Q: What does DFT-HSE06 give for tetragonal beryllium sulphide (P42/mnm)?
A: The theoretical E_gap is 4.3 eV.
In the lab, BeS (F-43m) shows a band gap of 5.5 eV.

Q: What does DFT-PBEsol give for trigonal In2N3Sc (P3m1) (remark: doubtful)?
A: The static k value is 14.

Task: estimate the DFT-r2SCAN result for α-Sr2VO4 (I4/mmm) (+2.4% biaxial strain in the (100) plane) (remark: without LO-TO splitting).
Answer: ω_max(Γ) 577 cm-1
As measured, unstrained Sr2VO4 (tetragonal K2NiF4-type, I4/mmm) has a highest zone-centre phonon of 612 cm⁻¹ (ceramic, 13 K, infrared reflectivity).

Q: What does TASK give for orthorhombic Pb4S3SeSnTe (Imm2) (remark: doubtful: the cells may differ in a second way, such as a distortion that only some of them made, so their differences needn't come from the stated change)?
A: The electron effective mass is 0.20 mₑ.

Task: estimate the DFT-PBEsol result for orthorhombic CuP3Si2 (Imm2) (external pressure of 9 GPa).
Answer: volume 16 Å³ per atom

Q: What does DFT-r2SCAN give for orthorhombic AgAuCa2Cu2Si4 (C222)?
A: The mean density of states in a window of roughly ±0.4 eV centred on E_F is 0.300 states/eV per atom, the max. Γ phonon freq. (computed cell) is 436.2 cm-1 and the mixing enthalpy with respect to I-4m2 CaAgCuSi2 and I-4m2 CaAuCuSi2 is -0.222 meV per atom.

Q: What does DFT-HSE06 give for monoclinic HfO4Sn (C2/c) ((100)-plane biaxial strain: +1.5%, cell clamped out of plane)?
A: The theoretical minimum direct band gap is 4.760 eV.

Task: estimate the PET-OMat-S+D3(BJ) (machine-learned potential) result for InTe (R-3m).
Answer: E_f -0.3 eV atom⁻¹
Experimentally, InTe (I4/mcm) has a formation enthalpy of -17.2 kcal/mol (298 K).

Task: estimate the DFT-PBEsol result for cubic Ba2MgO6Se (Fm-3m) (remark: doubtful).
Answer: static k value 16

Q: What does vdW-DF2 give for tetragonal Pt2SrZr (P4/mmm)?
A: The E_f is -1.1 eV atom⁻¹.

Task: estimate the PET-OMat-S+D3(BJ) (machine-learned potential) result for tetragonal AlN2Sc (P-4m2).
Answer: mean phonon thermal conductivity κ_ph at a temperature of 300 K 96.60 W/m·K, lattice contribution to the thermal conductivity normal to the c axis at 300 K 111.7 W/m·K, c-axis κ_lat at 300 K 66.40 W/m·K and direction-averaged lattice contribution to the thermal conductivity at 300 K with every element isotopically pure 96.69 W/m·K

Q: What does DFT-HSE06 give for MgCd5S6 (Cm) (-2.4% biaxial strain in the (010) plane)?
A: The theoretical minimum direct band gap is 2.409 eV.

Q: What does DFT-HSE06 give for trigonal MgY2Zn6 (P-3m1)?
A: The mean density of states in a window of roughly ±0.2 eV centred on E_F is 0.583 states/eV per atom.

Q: What does AK13 give for trigonal C5Si4Sn (P3m1)?
A: The hole eff. mass (directional harmonic avg.) is 0.671 mₑ.

Task: estimate the PET-OMat-S (machine-learned potential) result for B20 CoSi (P213) (+1.2% uniaxial strain along [110]) (remark: without LO-TO splitting).
Answer: ω_max(Γ) 427 cm-1
In experiments on unstrained CoSi (B20 cubic, P213), the highest zone-centre phonon is 423.4 cm⁻¹ (single crystal, 40 K, inelastic neutron scattering).

Task: estimate the DFT-r2SCAN result for Na2YScSeS3 (Pm).
Answer: static k value 14

Q: What does MS1 give for tetragonal Ga2InP3 (I-4m2) ((001) plane strained biaxially by +1.2%)?
A: The theoretical E_gap is 1.5 eV.

Task: estimate the WC result for AgGaGeSe4 (I-4) (remark: without LO-TO splitting).
Answer: ω_max(Γ) 274 cm-1

Q: What does DFT-HSE06 give for NiCu2 (I4/mmm) (-1.6% uniaxial strain along [110]) (remark: without LO-TO splitting)?
A: The ω_max(Γ) is 243 cm-1.

Task: estimate the r2SCAN+rVV10 result for Ca6Si2SO (C2/m).
Answer: hole eff. mass (directional harmonic avg.) 0.245 mₑ

Q: What does DFT-PBEsol give for Ga4AsBi3 (P-43m)?
A: The E_f is 0.0 eV atom⁻¹.

Q: What does rVV10 give for rhombohedral scandium triiodide (R-3) ((0001)-plane biaxial strain: +3%, cell clamped out of plane) (remark: without LO-TO splitting)?
A: The ω_max(Γ) is 232 cm-1.

Task: estimate the PET-OMAD-S (machine-learned potential) result for rhombohedral Al2Ca3Te6 (R3) ((0001) plane strained biaxially by -3%).
Answer: E_strained − E_unstrained 8.957 meV per atom and mean in-plane stress σ_∥ (positive = tensile) -1.445 GPa

Task: estimate the DFT-r2SCAN result for monoclinic As2CsF8Rb (C2).
Answer: Voigt–Reuss–Hill shear modulus 4.40 GPa, E_VRH 12.13 GPa, max. Γ phonon freq. (computed cell) 647.1 cm-1, mixing enthalpy with respect to C2 CsAsF4 and C2 RbAsF4 0.684 meV per atom, Poisson's ratio (Voigt–Reuss–Hill average) 0.379 and longitudinal sound velocity v_l (polycrystalline) 2.500 km/s